First-principles data

Task: estimate the RPBE result for Ga2 S4 Sr1 (Fddd, No. 70).
Answer: ε$_{inf}$ 4.94

Q: What does revPBE+D3 give for stibnite Sb$_{2}$S$_{3}$ (Pnma, No. 62)?
A: The ε$_{inf}$ is 16.1.
In experiments on it, the electronic permittivity is 7.2 (in the basal plane, 320 K, infrared reflectance).

Q: What does revPBE give for orthorhombic perovskite TbFeO$_{3}$?
A: The ε$_{inf}$ is 10.2.
Experimentally, it has an electronic permittivity of 4.79 (orthorhombic perovskite, single crystal, along b, 300 K, infrared reflectivity fit).

Task: estimate the r²SCAN result for Al1 Be1 H1 O5 Si1 (P2$_{1}$/c, No. 14).
Answer: ε$_{inf}$ 2.74

Q: What does r²SCAN+rVV10 with independent particles and HSE06's gap give for AgGaTe2 (I-42d) (on the r2SCAN+rVV10 structure)?
A: The ε$_{inf}$ is 9.23.
In experiments on it, the electronic permittivity is 11 (along c, 300 K).

Q: What does r²SCAN give for montebrasite (LiAl(PO$_{4}$)(OH))?
A: The ε$_{inf}$ is 2.63.

Task: estimate the PBE0 result for Li2 Mo1 O4 (R-3, No. 148).
Answer: ε$_{inf}$ 2.66

Task: estimate the HSE result for γ-CuCl (on the r2SCAN structure) (remark: on the structure from r²SCAN).
Answer: ε$_{inf}$ 3.78
Measurements on it find an electronic permittivity of 3.7.